In experiments on unstrained MgLiN (alloy, Fm-3m), the band gap is 3.3 eV. r²SCAN predicts that MgLiN (space group Pnma) ((100) in-plane biaxial strain of -4.5%) has a calculated band gap of 2.7 eV.
PET-MAD-S 1.6 (machine-learned potential) gives hcp Nb (space group P63/mmc) a lowest optical phonon frequency at Γ (imaginary shown as negative) of -73.01 cm⁻¹.